When tetragonal Co2ZrSi2 (space group I4/mmm) is calculated with PET-OMAD-S (machine-learned potential), the V/N is 13.1 Å³ per atom. When a freestanding sheet of rhombohedral ordered In0.5Ga0.5S (space group R3m) (number of layers: 2) is calculated with HSE06@PBE (remark: doubtful), the VBM depth below vacuum is 6.18 eV. When 3R-calcium disilicide(10-11) surface (16.1 Å thick film) is calculated with PBEsol, the average nearest-neighbor distance is 2.585 Å, the slab thickness between the outermost nuclei is 13.77 Å and the smallest interatomic separation is 2.352 Å. We ran PBEsol on orthorhombic Na4SeSO8 (space group F222) and found that its transverse sound velocity vt of the polycrystalline aggregate is 2.679 km/s and its ΘD (elastic) is 374.6 K. We ran PBE+D3(BJ) on rhombohedral Sb2SSeTe (space group R3m) and found that its V/N is 26.9 Å³ per atom. We ran PET-OMAD-S (machine-learned potential) on a freestanding sheet of monoclinic ReMoS2Se2 (space group C2/m) (1-layer-thick film) (remark: doubtful: it includes the strain energy of another functional's geometry) and found that its ΔEf is -0.55 eV per atom. We ran PBE0@PBE on a freestanding sheet of rhombohedral Sb2SeTe2 (space group R3m) (1-layer-thick film) (remark: doubtful) and found that its conduction band minimum below the vacuum level is 3.58 eV. We ran PBE on a (111) thin film of MnPt3 (about 9 Å thick, with tantalum in place of the outermost manganese) (remark: doubtful) and found that its electronic density of states near the Fermi level (within about 0.2 eV) is 0.821 states/eV per atom. When MgZnGeS4 (space group Imma) is calculated with r2SCAN (remark: doubtful: the gap is so narrow that the bands may be inverted), the electron effective mass m* is 0.57 mₑ. When orthorhombic NbMo2(010) surface (space group Fmmm) (11.3 Å thick film) is calculated with PBEsol, the electronic density of states near the Fermi level (within about 0.2 eV) is 0.731 states/eV per atom. When a neutral H interstitial in HfTh3Pd12 (space group P-3m1) (32-atom cell) is calculated with r2SCAN, the maximum host-atom displacement is 0.078 Å. When tetragonal magnesium niobate (space group P-421m) is calculated with PBE, the V/N is 11.8 Å³ per atom. When MgNb2O6 (Pbcn) is measured, the volume is 11.31 Å³/atom (diffraction). We ran HSE06@PBE on NaLiAl2Si4O12 (space group C2) and found that its calculated energy band gap is 7.43 eV. When a S atom occupying a Br lattice site (S_Br) (site 1 of 2) in orthorhombic ordered LiBr0.5Cl0.5 (space group Imma) (1 out of 8) is calculated with WC, the total spin magnetic moment of the cell is 1 Bohr magnetons and the max. atomic spin moment ms is 0.707 Bohr magnetons. We ran AM05 on monoclinic Ni5Pd3Ag2Cu2In4 (space group Cm) and found that its electronic density of states near the Fermi level (within about 0.4 eV) is 0.547 states/eV per atom. When the (100) surface of orthorhombic ZnSiN2 (space group Pna21) (5.3 Å film) is calculated with PBE+D3(BJ) (remark: doubtful: it includes the strain energy of another functional's geometry), the surface energy is 2.28 J/m². We ran LDA on trigonal ordered Hg0.5Zn0.5S (space group P3m1) and found that its calculated Eg (direct) is 0.447 eV. We ran PBE on α-Na2MgPb(10-10) surface (8.9 Å thick film) and found that its surface energy is 0.53 J/m². We ran PBE on trigonal In6As2PSb3 (space group P31m) and found that its compression modulus is 42 GPa. We ran PBEsol on the (110) surface of Ni (space group Fm-3m) (13.5 Å film) and found that its surface energy is 2.73 J/m². Experiment gives Ni (Fm-3m) a mean surface energy of 2.28 J/m² (solid-vapor surface). We ran LDA on orthorhombic ordered NbAs0.5P0.5(010) surface (space group Imm2) (6.8 Å thick film) and found that its surface energy is 2.80 J/m². When Ta4Nb2CN2 (space group C2) is calculated with r2SCAN, the ΔEf is -0.93 eV per atom. When a neutral Se-on-Mo antisite defect (Se_Mo) in trigonal TiMoSSe3 (space group P3m1) (24 atoms/cell) is calculated with PBE+D3(BJ), the electronic density of states near the Fermi level (within about 0.4 eV) is 0.431 states/eV per atom. We ran r2SCAN+rVV10 on cubic antiperovskite Ca3NP and found that its electron effective mass m* is 0.31 mₑ. We ran r2SCAN+D3(BJ) on Bi3SbS2TeSe3 (space group Cm) and found that its electron effective mass m* is 0.24 mₑ. We ran PBEsol on the (10-10) surface of Mg2CdO3 (space group P-3m1) (5.4 Å film) (remark: doubtful: it includes the strain energy of another functional's geometry) and found that its surface energy is 2.49 J/m². When a neutral vacancy on the Se sublattice (V_Se) in orthorhombic silicon diselenide (Si-rich environment, 36 atoms per supercell) is calculated with PBE+D3(BJ), the ΔEf is 1.52 eV. We ran PET-OMat-S (machine-learned potential) on a neutral vacancy on the Ag sublattice (V_Ag) in alpha-AgCuPO4 (28-atom cell, chemical potentials of the pure elements) and found that its ΔEf is 0.68 eV. We ran PET-OMat-S (machine-learned potential) on trigonal InBPAs (space group P3m1) and found that its ΔEf is 0.14 eV per atom. We ran HSE06 on a freestanding sheet of ZrSSe and found that its calculated energy band gap is 1.45 eV. We ran PBE+D3(BJ) on a sheet of TeCrO6 (space group Pm) (1 layer) and found that its cleavage energy is 0.29 J/m². We ran PBEsol on rhombohedral ordered Ga0.2Al0.8P0.4Sb0.6 (space group R3m) (remark: doubtful: the gap is so narrow that the bands may be inverted) and found that its electron effective mass m* is 0.39 mₑ.